First-principles data

crystal; symmetry; case; theory; remark; result; lab value
ordered Sn0.8Ge0.2Te; I4; +1% (001) biaxial strain; r2SCAN; -; mean atomic volume 32.3 A^3/atom; -
ordered Sn0.5Ge0.5Se; Imma; -; HSE06; doubtful: it includes the strain energy of another functional's geometry; energy relative to the R-3m ordering 4.163 meV/atom; -
Ga3Al2P4Sb; Cm; -; r2SCAN; -; "lattice constant a 13.12 angstrom; cell length b 3.956 angstrom; length of lattice vector c 9.685 angstrom; mass density 3.865 g cm⁻³; average nearest-neighbor distance 2.388 angstrom; β (conventional cell) 119.5 degrees"; -
Mo4SiC2P; P-6m2; -; SCAN; doubtful: it includes the strain energy of another functional's geometry; heat of formation -0.10 eV/atom; -
Pd2Cu3Au3; P2/m; -; PBEsol; -; heat of formation -0.04 eV/atom; -
BaCr2O5; Pmmn; [001] axis strained by +4.5%, remaining dimensions unchanged; PBEsol; doubtful: the result may have an error that comes from the set-up or the analysis; largest on-site spin moment 1.486 Bohr magnetons; -
Sr2FeIr4Ge3; P-4m2; +0.75% [110] uniaxial strain; PBEsol; -; "D(E) averaged from about 0.2 eV below to about 0.2 eV above E_F 0.575 states/eV per atom; electron spin polarization in an energy window around E_F -33.53 %; largest on-site spin moment 2.728 Bohr magnetons; energy difference ΔE with respect to the unstrained lattice 0.443 meV/atom; uniaxial stress σ (positive in tension) 1.113 GPa"; -
PbSnMgTe3; Imm2; +2% (100) biaxial strain; vdW-DF2; -; "energy difference ΔE with respect to the unstrained lattice 4.762 meV/atom; average in-plane stress (tensile positive) 1.008 GPa"; -
CoPt2Pd; P4/mmm; 90° spiral spin structure; PBEsol; -; theoretical electronic band gap 0.00 eV; -
CoPd4In5; P4/mmm; -; MS-B86bl; -; "D(E) averaged from about 0.2 eV below to about 0.2 eV above E_F 0.350 states/eV per atom; electron spin polarization in an energy window around E_F -13.08 %; largest on-site spin moment 1.229 Bohr magnetons"; -
UPt2; Cmcm; -; WC; -; "D(E) averaged from about 0.2 eV below to about 0.2 eV above E_F 2.197 states/eV per atom; electron spin polarization in an energy window around E_F 61.31 %; largest on-site spin moment 1.082 Bohr magnetons"; -
Sr2PdAg; P21/m; -; revTPSS; -; D(E) averaged from about 0.2 eV below to about 0.2 eV above E_F 0.498 states/eV per atom; -
CdHg3Ge2Si2P8; C2; lattice fixed to that of CdHg3Sn2Si2P8; PBEsol; -; theoretical electronic band gap 0.00 eV; -
Sc2GaAlN4; P4mm; -; PBEsol; -; "elastic stiffness coefficient c33 403.6 GPa; elastic stiffness coefficient c44 180.0 GPa; VRH Poisson's ratio 0.213; longitudinal wave velocity of the polycrystalline aggregate 9.245 km s⁻¹; transverse acoustic velocity v_T in polycrystalline form 5.584 km s⁻¹; elastic Debye temperature θ_D 848.7 K"; -
In3GaNAs3; R3m; at 8 gigapascals; r2SCAN; -; mean atomic volume 21.8 A^3/atom; -
Ag3Sn2; C2/m; -; HSE12s; -; mean atomic volume 22.0 A^3/atom; -
ScGa3Al3N7; Cm; -4.5% [010] uniaxial strain; PBEsol; -; mean atomic volume 11.1 A^3/atom; -
CdNi2Br6; P-31m; -; HSE06; doubtful; electron band mass 1.95 m0; -
Hf4BN3; Pm-3m; -; PBEsol; -; incompressibility 260 GPa; -
InGaO3; Cmc21; ε_biax = +2% in the (010) plane, all other strains zero; SevenNet-l3i5+D3(BJ) (machine-learned potential); -; "energy difference ΔE with respect to the unstrained lattice 8.639 meV/atom; average in-plane stress (tensile positive) 5.229 GPa"; -
BeHgPbSe4; Ama2; -; LDA; doubtful: it includes the strain energy of another functional's geometry; energy relative to the I-4 ordering 34.40 meV/atom; -
A15 Ta3Sb; -; -; LDA; -; theoretical electronic band gap 0.00 eV; band gap = 0 eV (a metal, no gap)
NbRuFeIn; F-43m; -; HSE06; -; "VRH Poisson's ratio 0.262; longitudinal wave velocity of the polycrystalline aggregate 6.179 km s⁻¹; transverse acoustic velocity v_T in polycrystalline form 3.510 km s⁻¹; elastic Debye temperature θ_D 470.9 K"; -
TaCo6Ti5; Cmmm; at 5 GPa; SevenNet-l3i5 (machine-learned potential); -; mean atomic volume 13.0 A^3/atom; -
Zn2N; P42/mnm; -; SCAN; -; theoretical electronic band gap 0.00 eV; -
SrSbAsO6; P312; shear strain of +1.5% between the [1-100] and [0001] directions; PBEsol; -; "onset energy of strong light absorption (abs. coeff. 10/μm) 4.160 eV; reflectivity R(λ = 589 nm) 11.19 %; n(589 nm) 2.005; optical constant k at λ = 589 nm 0.000; n(193 nm) 1.940; optical constant k at λ = 193 nm 0.229"; -
CdVO3; I4/mcm; -; MACE-MPA-0 (machine-learned potential); without LO-TO splitting; ω_max(Γ) 715 cm-1; -
CBr4; I-42m; -; r2SCAN; -; theoretical smallest valence-to-conduction band gap at the same k-point 3.217 eV; -
TaTiC; R3m; -; PBEsol; -; D(E) averaged from about 0.4 eV below to about 0.4 eV above E_F 0.661 states/eV per atom; -
Y4AlP5; I4/m; -; r2SCAN; -; mean atomic volume 21.8 A^3/atom; -
HfMoNb; P4/nmm; -; LDA; doubtful: it includes the strain energy of another functional's geometry; heat of formation -0.04 eV/atom; -
Ni4Au2Ag3; C2/m; -; HSE06; doubtful; heat of formation 0.00 eV/atom; -